According to r²SCAN, Y3Ni2MnAl3 in P-62m (-2.25% biaxial strain in the (0001) plane, other dimensions held) has a magnetic moment of 0.38 μB per atom. At the PBEsol level, Ta3Mn8Mg in P3m1 (on the lattice of Ta3Mn8Zn) shows a magnetic moment of 0.05 μB per atom. At the LDA level, URhGa in P-62m shows a magnetic moment of 0.52 μB per atom. In experiments on it, the saturation moment per atom is 0.3667 μB (hexagonal ZrNiAl-type, single crystal, 2 K, SQUID magnetometry). According to LDA, cubic VCd3 in No. 221 has a magnetic moment of 0.38 μB per atom. According to HSE06, orthorhombic MnGeO2 in No. 36 (biaxially strained by +2% in the (010) plane, cell otherwise fixed) has a magnetic moment of 0.00 μB per atom. According to HSE12s, tetragonal MnPt3Ni4 in No. 123 ((001)-plane biaxial strain: +0.5%) (remark: not the ground state) has a magnetic moment of 1.21 μB per atom. At the LDA level, trigonal LaIrSbO6 in No. 149 (biaxially strained by -4.5% in the (0001) plane, cell otherwise fixed) shows a magnetic moment of 0.09 μB per atom. According to HSE06, tetragonal MnFe5Cd4 in No. 123 (keeping the MnFe5Ga4 lattice) has a magnetic moment of 1.52 μB per atom.